DFT results

löllingite (FeAs2), (010) slab, 9.0 Å film
functional: PBE
remark: doubtful
E_surf: 1.28 J m⁻²

Ga3AlO6 [R3], neutral Ga-on-Al antisite, 40-atom cell
functional: PBEsol
calculated largest gap near E_F: 3.242 eV
calculated energy separation between the highest filled and lowest empty states: 3.242 eV
experimental value: Al0.5Ga1.5O3 (alloy, monoclinic beta, C2/m): band gap = 5.15 eV (film, XPS energy loss onset)

Al5InGa2P6As2 [P1]
functional: PBEsol
remark: doubtful
conduction-band effective mass: 0.26 m0

Al2 Ga3 P5(010) surface [Cm], 7.7 Å film
functional: PBE+D4
VBM depth below vacuum: 5.52 eV

GeSb2Se2Te2 [R3m], sheet, 1 layer
functional: PBEsol
remark: doubtful
electron affinity χ: 4.55 eV

V(110) surface [Im-3m], 12.7 Å film
functional: r²SCAN
work function φ: 4.84 eV
experimental value: V (Im-3m): work function = 4.3 eV

1T-HfS2 [P-3m1], sheet, 3 layers
functional: LDA
calculated energy band gap: 0.91 eV
experimental value: HfS2 (P-3m1): band gap = 1.96 eV (n-type)

Ge1 O4 Si1(010) surface [Cmmm], 12.3 Å film
functional: optB88-vdW
VBM depth below vacuum: 8.00 eV

PtIr [R-3m], (11-20) surface, 5.5 Å film
functional: PBEsol
E_surf: 2.73 J m⁻²

β-Ge3N4(0001) surface [P6_3/m], 6.2 Å film
functional: PBEsol
VBM depth below vacuum: 6.28 eV

Cd1 Cl4 Fe1 [C2/m], 2D sheet, 1 layer
functional: rev-vdW-DF2
average nearest-neighbour interatomic distance: 2.506 Å
thickness between the outermost atoms: 2.877 Å
length of lattice vector a: 3.644 Å
b: 6.493 Å

A15 Ti3Ir, substitutional platinum impurity at the iridium site (PtIr), 1 in 8
functional: r²SCAN
N(E) within ~0.4 eV of E_F: 1.199 states/eV per atom

Hf1 Se4 Ti1(010) surface [P2_1/m], 7.7 Å film
functional: LDA
VBM depth below vacuum: 6.18 eV

Pt3 S8 Sn1 [P-3m1], 2D sheet, 2 layers
functional: LDA
conduction-band effective mass: 0.38 m0

C1 Ge3 Si4 [P-43m]
functional: GFN1-xTB (tight binding)
N(E) within ~0.4 eV of E_F: 0.163 states/eV per atom

ZnCdAl4O8 [F-43m], neutral Al vacancy, 28-atom cell
functional: LDA
calculated largest gap near E_F: 2.661 eV
calculated energy separation between the highest filled and lowest empty states: 0.000 eV